Simulation summary

Task: estimate the DFT (r2SCAN) result for palladium replacing platinum (Pd_Pt) in LaPt4Ag (F-43m) (1 in every 16 substituted).
Answer: near-Fermi-level density of states (DOS, window half-width ≈ 0.4 eV) 0.563 states/eV per atom

Q: What does BEEF-vdW give for Ca2Pt4ZnSn3 (P-4m2)?
A: The near-Fermi-level density of states (DOS, window half-width ≈ 0.4 eV) is 0.513 states/eV per atom.

Task: estimate the DFT (PBEsol) result for a neutral vacant titanium site (Va_Ti) in Ta2TiC3 (P-3m1) (48-atom simulation cell).
Answer: near-Fermi-level density of states (DOS, window half-width ≈ 0.4 eV) 0.283 states/eV per atom

Task: estimate the DFT (r2SCAN) result for Mn2FePtNiPd7 (Cm).
Answer: near-Fermi-level density of states (DOS, window half-width ≈ 0.4 eV) 0.614 states/eV per atom, electron spin polarization in an energy window around E_F -34.82 %, largest local magnetic moment (spin contribution) 4.173 μ_B and mixing energy relative to Mn2FePtNi8 and Mn2FePtPd8 in the Cm structure 11.22 meV atom⁻¹

Q: What does DFT (LDA) give for TaNi7 (P-6m2)?
A: The near-Fermi-level density of states (DOS, window half-width ≈ 0.4 eV) is 1.429 states/eV per atom.

Q: What does HSE03 give for aluminum replacing arsenic (Al_As) (next to 6 Os and 3 Zr) in ZrOsAs (P31m) (1 in every 9 substituted) (remark: doubtful: the cells may differ in a second way, such as a distortion that only some of them made, so their differences needn't come from the stated change)?
A: The near-Fermi-level density of states (DOS, window half-width ≈ 0.4 eV) is 0.360 states/eV per atom.

Q: What does hybrid DFT (HSE06) give for aluminum replacing zinc (Al_Zn) in MgZnRhO4 (Imma) (1 in every 4 substituted)?
A: The near-Fermi-level density of states (DOS, window half-width ≈ 0.4 eV) is 0.055 states/eV per atom, the electron spin polarization in an energy window around E_F is -99.53 %, the total magnetic moment per cell is 3 μ_B and the largest local magnetic moment (spin contribution) is 0.583 μ_B.

Q: What does r2SCAN+SOC give for As substituting for Si in SrAg2GeSi (I4mm) (1 in 5)?
A: The near-Fermi-level density of states (DOS, window half-width ≈ 0.4 eV) is 0.282 states/eV per atom.

Task: estimate the AM05 result for Hf substituting for V (site 1 of 4) in ZrTi3V8 (P3m1) (1 in 24).
Answer: near-Fermi-level density of states (DOS, window half-width ≈ 0.4 eV) 1.764 states/eV per atom

Q: What does r2SCAN+SOC give for Ca3Hf2TaN6 (C2/m)?
A: The near-Fermi-level density of states (DOS, window half-width ≈ 0.4 eV) is 0.156 states/eV per atom.

Q: What does DFT (LDA) give for As substituting for O in a sheet of OsTlOCl4 (1 in 4)?
A: The near-Fermi-level density of states (DOS, window half-width ≈ 0.4 eV) is 0.519 states/eV per atom.

Task: estimate the rVV10 result for CoMg4 (Pm-3m).
Answer: near-Fermi-level density of states (DOS, window half-width ≈ 0.4 eV) 0.608 states/eV per atom, Voigt–Reuss–Hill shear modulus 12.19 GPa, modulus of elasticity (Hill average) 33.24 GPa, elastic stiffness constant C11 101.2 GPa, elastic stiffness constant C12 10.06 GPa and elastic stiffness constant C44 2.80 GPa

Task: estimate the optB88-vdW result for L21 TiCo2Al.
Answer: near-Fermi-level density of states (DOS, window half-width ≈ 0.4 eV) 0.578 states/eV per atom, electron spin polarization in an energy window around E_F 42.67 % and largest local magnetic moment (spin contribution) 0.580 μ_B
In experiments on it, the ordered moment is 0.35 μB (for Co).

Task: estimate the r2SCAN+SOC result for La2Pd4As3Te (P-4m2).
Answer: near-Fermi-level density of states (DOS, window half-width ≈ 0.4 eV) 0.453 states/eV per atom

Q: What does r2SCAN+D3(BJ)-ATM give for tungsten replacing copper (W_Cu) (4-fold site) in Cu4O3 (I4_1/amd) (1 in every 16 substituted)?
A: The near-Fermi-level density of states (DOS, window half-width ≈ 0.4 eV) is 0.265 states/eV per atom, the electron spin polarization in an energy window around E_F is -51.38 %, the total magnetic moment per cell is 3.404 μ_B and the largest local magnetic moment (spin contribution) is 0.582 μ_B.

Task: estimate the hybrid DFT (HSE06) result for Ba4BiTeO (P2_1/m).
Answer: near-Fermi-level density of states (DOS, window half-width ≈ 0.4 eV) 0.586 states/eV per atom

Q: What does r2SCAN+D3(BJ) give for Si4C3Ge (Amm2)?
A: The near-Fermi-level density of states (DOS, window half-width ≈ 0.4 eV) is 0.097 states/eV per atom.

Q: What does vdW-DF3-opt2 give for WIr2Rh (Amm2)?
A: The near-Fermi-level density of states (DOS, window half-width ≈ 0.4 eV) is 0.632 states/eV per atom.

Q: What does DFT (r2SCAN) give for K2BaTa3O9 (P-3m1)?
A: The near-Fermi-level density of states (DOS, window half-width ≈ 0.4 eV) is 0.149 states/eV per atom.

Q: What does DFT (LDA) give for nickel replacing platinum (Ni_Pt) (11-fold site) in HfPt5Al (P4/mmm) (1 in every 20 substituted)?
A: The near-Fermi-level density of states (DOS, window half-width ≈ 0.4 eV) is 0.396 states/eV per atom.

Q: What does hybrid DFT (HSE06) give for gallium replacing zinc (Ga_Zn) in TiCu4ZnAl2 (P4/mmm) (1 in every 4 substituted)?
A: The near-Fermi-level density of states (DOS, window half-width ≈ 0.4 eV) is 0.314 states/eV per atom.

Task: estimate the DFT (r2SCAN) result for a neutral vacant nitrogen site (Va_N) in Zr2GaN (R3m) (28-atom simulation cell).
Answer: near-Fermi-level density of states (DOS, window half-width ≈ 0.4 eV) 0.509 states/eV per atom

Task: estimate the r2SCAN+SOC result for a neutral Ga-on-Sn antisite (4-fold site) in Sr2Cu4GaSn3 (P-4m2) (30-atom cell).
Answer: near-Fermi-level density of states (DOS, window half-width ≈ 0.4 eV) 0.406 states/eV per atom

Q: What does DFT (r2SCAN) give for niobium replacing manganese (Nb_Mn) in L12 MnPt3 (1 in every 8 substituted) (remark: doubtful)?
A: The near-Fermi-level density of states (DOS, window half-width ≈ 0.4 eV) is 0.674 states/eV per atom.